{"formula": "Br2 Cl4 Cs2 Sn1(100)", "sg": "I4/mmm", "case": "film thickness 7.5 Å", "xc": "HSEsol", "calculated minimum vertical band gap [eV]": 3.739}
{"formula": "B11 TiAg", "case": "Mn_Ti, sublattice concentration 1/16", "xc": "r²SCAN", "substitution energy [eV]": 0.56}
{"formula": "Ag1 Li4 Lu1", "sg": "P6/mmm", "xc": "GGA-PBEsol", "average volume per atom [Å3/atom]": 18.7}
{"formula": "Ba3 P4 Zn2(010)", "sg": "C2/m", "case": "film thickness 4.3 Å", "xc": "HSE", "electron affinity χ [eV]": 1.73}
{"formula": "AuCd-type NbPt(100)", "case": "film thickness 11.5 Å", "xc": "HSE", "remark": "doubtful: it includes the strain energy of another functional's geometry", "γ_surf [J m⁻²]": 2.40}
{"formula": "Bi2 Sn1 Zn1", "sg": "I-42d", "case": "Pb_Sn, sublattice concentration 1/8", "xc": "HSE", "remark": "doubtful: it includes the strain energy of another functional's geometry", "substitution energy [eV]": 0.28}
{"formula": "alpha-SrSiO3", "sg": "C2/c", "measured": "formation enthalpy -1633.9 kJ/mol (298 K)", "xc": "MS0", "remark": "doubtful: it includes the strain energy of another functional's geometry", "heat of formation [eV per atom]": -3.19}
{"formula": "ZnPo", "sg": "F-43m", "case": "(110) surface, 11.1 Å film", "xc": "PET-MAD-S 1.6 (machine-learned potential)", "γ_surf [J m⁻²]": 0.32}
{"formula": "MgZnO2 (magnesium zinc oxide)", "sg": "Pmma", "case": "B on the Zn site (site 1 of 2), 1 out of 8", "measured": "MgZnO2 (alloy, P63mc): band gap 4.5 eV (film)", "xc": "r²SCAN", "calculated maximum bandgap in the neighbourhood of the Fermi energy [eV]": 2.709, "calculated electronic gap between occupied and empty levels [eV]": 0.000}
{"formula": "TaNbC2", "sg": "P-1", "xc": "HSE", "DOS near EF (about ±0.4 eV) [states/eV per atom]": 0.285}
{"formula": "Ir2 Si2 Sr1(100)", "sg": "P4/nmm", "case": "film thickness 8.3 Å", "xc": "r²SCAN", "γ_surf [J m⁻²]": 1.40}
{"formula": "Nb8 Ni1(110)", "sg": "I4/mmm", "case": "film thickness 13.5 Å", "xc": "HSE", "remark": "doubtful: it includes the strain energy of another functional's geometry", "γ_surf [J m⁻²]": 2.61}
{"formula": "Cd1 Mg1 S1 Se1(110)", "sg": "P4/mmm", "case": "film thickness 16.3 Å", "xc": "HSE", "calculated minimum vertical band gap [eV]": 1.615}
{"formula": "Mo3 Si4", "sg": "I4/mmm", "xc": "r²SCAN", "DOS near EF (about ±0.4 eV) [states/eV per atom]": 0.245}
{"formula": "Ag2 La1 Sn1", "sg": "P63/mmc", "xc": "HSE12", "DOS near EF (about ±0.2 eV) [states/eV per atom]": 0.592}
{"formula": "AgGaSn2", "sg": "P4/mmm", "case": "Ge substituting for Sn, 12.5% Ge", "xc": "WC", "remark": "doubtful", "DOS near EF (about ±0.4 eV) [states/eV per atom]": 0.350}